Simulation summary

formula & symmetry & system & lab value & method & remark & result \\
\hline
orthorhombic Rb₂PtTe₂ & Immm, no. 71 & - & - & r2SCAN+rVV10 & - & shear modulus 10 GPa; Young's modulus 27 GPa \\
Cd2ZnS3 & Imm2 & - & - & r2SCAN+rVV10 & - & electrons' least distance to the next band, among the states near their edge 2.56 eV; electron mass in the lightest direction 0.17 mₑ; electron mass in the heaviest direction 0.18 mₑ; distance from the electrons' edge to the other spin's 0.00 eV; electrons' distance to the next band at their edge 2.70 eV; holes' least distance to the next band, among the states near their edge 0.00 eV \\
monoclinic BaBi₂O₄ & C2/m, no. 12 & - & - & a fit to the RPA's screening (on r2SCAN's bands) & - & inverse range of the screening 1.23 Å⁻¹ \\
monoclinic CoAlGe & P2₁/m, no. 11 & - & - & r2SCAN meta-GGA & - & formation energy -0.18 eV/atom \\
orthorhombic Na₂PdSe₂ & Cmc2₁, no. 36 & - & - & optB86b-vdW & - & density 4.60 g/cm³; energy above competing phases -34 meV/atom \\
monoclinic V₂P₃O₁₀ & P2₁/m, no. 11 & - & - & r2SCAN+U & - & shear modulus 60 GPa; Young's modulus 154 GPa \\
Cu3Ag4 & I4/mmm & (110) surface & - & r2SCAN meta-GGA & - & surface energy 1.18 J/m2 \\
Nb5Ga4 & P63/mcm & (10-10) surface & - & BEEF-vdW, on RPBE's structures & - & adsorption energy of H by BEEF-vdW -1.10 eV; adsorption energy of OH by BEEF-vdW -2.11 eV; adsorption energy of H less that of OH by BEEF-vdW 1.01 eV \\
triclinic Cu₈In₄Al₄PTe₁₅ & P1, no. 1 & - & - & HSEsol & - & theoretical band gap 0.00 eV \\
orthorhombic Ag₂ZnIn₂S₅ & C222₁, no. 20 & - & - & r2SCAN+rVV10 & - & density 4.81 g/cm³; energy above competing phases 13 meV/atom; cohesive energy 3.49 eV/atom \\
tetragonal dibarium titanate & I4/mmm, no. 139 & - & Ba2TiO4 (P21/c): volume = 17.61 Å³/atom (diffraction) & r2SCAN meta-GGA & - & volume 15.3 Å³/atom \\
Ga9As8N & P1 & - & - & HSE06 hybrid DFT & - & theoretical band gap with spin-orbit coupling 0.67 eV \\
Th4Ru7Sb6 & Im-3m & - & - & r2SCAN meta-GGA & - & bulk modulus 152 GPa \\
orthorhombic CdBe₂Se₃ & Fdd2, no. 43 & - & - & r2SCAN+rVV10 & - & net magnetic moment 0.00 μB/atom \\
(10-10)-oriented hexagonal hafnium(III) nitride surface & P6₃/mmc, no. 194 & - & - & r2SCAN meta-GGA & - & surface energy 2.15 J/m2 \\
tetragonal Pd₄Au₃Al & I4/mmm, no. 139 & - & - & r2SCAN meta-GGA & - & formation energy -0.37 eV/atom \\
tetragonal WAl & P4/nmm, no. 129 & - & - & r2SCAN meta-GGA & - & shear modulus 124 GPa; Young's modulus 308 GPa \\
monoclinic CuGaTeS & Cc, no. 9 & - & - & HSE06 hybrid DFT & - & theoretical band gap 1.63 eV \\
hexagonal BaPtAu & P-6m2, no. 187 & point defect V_Au[0], Au-rich regime & - & r2SCAN meta-GGA & - & formation energy 1.29 eV \\
spinel Lu₂MgS₄ & - & - & - & PBEsol, at the ground state's structure & - & estimated depth of Ce³⁺'s 5d level below the conduction band 0.05 eV \\
Zn3Mn2Ta4O16 & P1 & - & - & r2SCAN (on a learned potential's structures, which DFT didn't relax again where its forces were small, with any size correction from that potential's own relaxations) & here with no correction for the supercell's size & migration barrier for O by vacancies along the easiest path 1.39 eV \\
Sr3Hf2O7 & Ccce & - & - & r2SCAN meta-GGA & - & depth of the self-trapped electron's level 1.80 eV; electron self-trapping energy 0.49 eV; self-trapping energy of an electron on a metal or metalloid 0.49 eV \\
orthorhombic CsVOF₃ & Pbam, no. 55 & - & - & r2SCAN+rVV10 & - & formation energy -3.13 eV/atom \\
3R-tantalum disulphide & - & - & TaS2 (P63/mmc): formation enthalpy = -354 kJ/mol (powder, Kubaschewski's thermochemical tables) & optB86b-vdW & - & formation energy -1.13 eV/atom \\